Calculated properties

With r²SCAN+rVV10, we obtain for orthorhombic Ta5B6(111) grown on hexagonal SrAgP(10-10) a shortest interatomic distance across the interface of 1.97 Å and an interfacial dipole energy of 0.985 eV. Calculations on tetragonal Ba2Nb5O9(001) grown on cubic titanium nitride (100), fit 2 with r²SCAN+rVV10 yield an ideal work of separation of 1.07 J/m2, a shortest interatomic distance across the interface of 2.29 Å and a work function difference (Ba2Nb5O9 minus TiN) of 0.420 eV. With r²SCAN+rVV10, we obtain for cubic barium oxide (100) grown on silicon carbide (100) (F-43m) a shortest interatomic distance across the interface of 2.82 Å. Calculations on the indium phosphide/In0.6875Al0.3125As0.5P0.5 interface (substrate: InP(110)) with HSE06 with spin–orbit coupling yield a ΔE_c (In0.6875Al0.3125As0.5P0.5 relative to InP) of 0.167 eV, a ΔE_v (InP relative to In0.6875Al0.3125As0.5P0.5) of -0.119 eV, a calculated band gap of InP of 1.38 eV and a calculated band gap of In0.6875Al0.3125As0.5P0.5 of 1.43 eV. With r²SCAN+rVV10 with HSE06 band edges, we obtain for I41/amd Sn(110) on Fm-3m LiF(100) (remark: this method failed a lab check: a barrier's change between two metals on one substrate) an n-type SBH of 6.76 eV and a p-type SBH of 5.09 eV. With r²SCAN+rVV10 with HSE06 band edges, we obtain for P63/mmc Mg(10-10) on Pnma YFeO3(110) (remark: this method failed a lab check: a barrier's change between two metals on one substrate) an n-type SBH of 0.875 eV and a p-type SBH of 2.76 eV. Calculations on tungsten deposited on cadmium sulfide (0001) with DFT (r2SCAN) yield an interfacial energy γ of 1.35 J/m2. With HSE06 with spin–orbit coupling, we obtain for the gallium arsenide/In0.0625Al0.1875Ga0.75As0.875Sb0.125 interface (substrate: GaAs(001)) a ΔE_c (In0.0625Al0.1875Ga0.75As0.875Sb0.125 relative to GaAs) of 0.0970 eV, a ΔE_v (GaAs relative to In0.0625Al0.1875Ga0.75As0.875Sb0.125) of -0.152 eV, a calculated band gap of GaAs of 1.30 eV and a calculated band gap of In0.0625Al0.1875Ga0.75As0.875Sb0.125 of 1.25 eV. With r²SCAN+rVV10 with HSE06 band edges, we obtain for cubic barium stannate (100) with a tetragonal Bi2OS2(001) overlayer a ΔE_v (Bi2OS2 relative to BaSnO3) of 1.65 eV and a ΔE_c (Bi2OS2 relative to BaSnO3) of 0.00743 eV. With r²SCAN+rVV10, we obtain for rhombohedral germanium telluride (11-20) grown on tetragonal zirconia(100), fit 2 an ideal work of separation of 0.692 J/m2, a shortest interatomic distance across the interface of 1.89 Å and an interfacial dipole energy of 1.48 eV. With r²SCAN+rVV10, we obtain for tetragonal CoPt(100) grown on cubic zirconia(110) a shortest interatomic distance across the interface of 1.93 Å and an interfacial dipole energy of 1.31 eV. Calculations on rhombohedral Y6WO12(11-20) with a trigonal zirconium disulfide (0001) overlayer with r²SCAN+rVV10 with HSE06 band edges yield a ΔE_v (ZrS2 relative to Y6WO12) of -0.128 eV and a ΔE_c (ZrS2 relative to Y6WO12) of -2.87 eV. With DFT (r2SCAN), we obtain for orthorhombic perovskite ScAlO3 an elastic shear modulus of 132 GPa and a Young's modulus (Y) of 331 GPa. Experimentally, ScAlO3 (Pnma) has a shear modulus of 140 GPa (perovskite, isotropic aggregate). Calculations on Bi2Te2Se on MoTeS with HSE06 with r²SCAN's spin-orbit shift yield a calculated band gap of MoTeS of 1.49 eV. Calculations on cubic Ca3SnO(110) with a cubic ruthenium monosilicide (110) overlayer with r²SCAN+rVV10 with HSE06 band edges yield a ΔE_v (RuSi relative to Ca3SnO) of -0.522 eV and a ΔE_c (RuSi relative to Ca3SnO) of -0.0664 eV. Calculations on I4/mcm Ta2Si(112) on P42/nmc ZrO2(100), fit 2 with r²SCAN+rVV10 with HSE06 band edges (remark: this method failed a lab check: a barrier's change between two metals on one substrate) yield an n-type SBH of 1.51 eV and a p-type SBH of 4.18 eV. With r²SCAN+rVV10, we obtain for cubic zinc selenide (110) grown on cubic magnesium aluminate (110) an ideal work of separation of 1.00 J/m2, a shortest interatomic distance across the interface of 1.97 Å and an interfacial dipole energy of 0.960 eV. Calculations on PbFCl-type LaSF with an optimally tuned hybrid with spin-orbit coupling yield a calculated VBM–CBM gap of 2.86 eV. Experiment gives it an optical gap of 2.8 eV (at an unstated temperature). With r²SCAN with HSE06 band edges, we obtain for RuTl on amorphous SiO2 (remark: a learned potential made the glass; doubtful) a p-type SBH of 5.29 eV. Calculations on cubic cuprous oxide (110) grown on cubic magnesium aluminate (110) with r²SCAN+rVV10 yield an ideal work of separation of 1.28 J/m2, a shortest interatomic distance across the interface of 1.83 Å and an interfacial dipole energy of 0.671 eV. Calculations on C2/c Cu6Sn5(001) on C2/c SrSiO3(11-1) with r²SCAN+rVV10 yield a shortest interatomic distance across the interface of 1.96 Å and an interfacial dipole energy of 0.769 eV. With r²SCAN+rVV10, we obtain for osmium(0001) on calcium fluoride (110) (fluorite structure) (remark: this method failed a lab check: a work of adhesion's change between two substrates) an ideal work of separation of 0.560 J/m2, a metal–substrate work of adhesion W_a (not exceeding 2σ_metal) of 0.559 J/m2 and a contact angle of 148 deg. Calculations on the Ba0.5Sr0.5TiO3/potassium tantalate interface (substrate: KTaO3(001)) with a dielectric-dependent hybrid with spin–orbit coupling yield a ΔE_v (Ba0.5Sr0.5TiO3 relative to KTaO3) of 0.425 eV, a calculated band gap of Ba0.5Sr0.5TiO3 of 3.22 eV and a calculated band gap of KTaO3 of 3.77 eV. With r²SCAN+rVV10, we obtain for tetragonal NdSF(001) grown on cubic gallium arsenide (100) an ideal work of separation of 1.04 J/m2, a shortest interatomic distance across the interface of 2.61 Å and an interfacial dipole energy of -0.165 eV.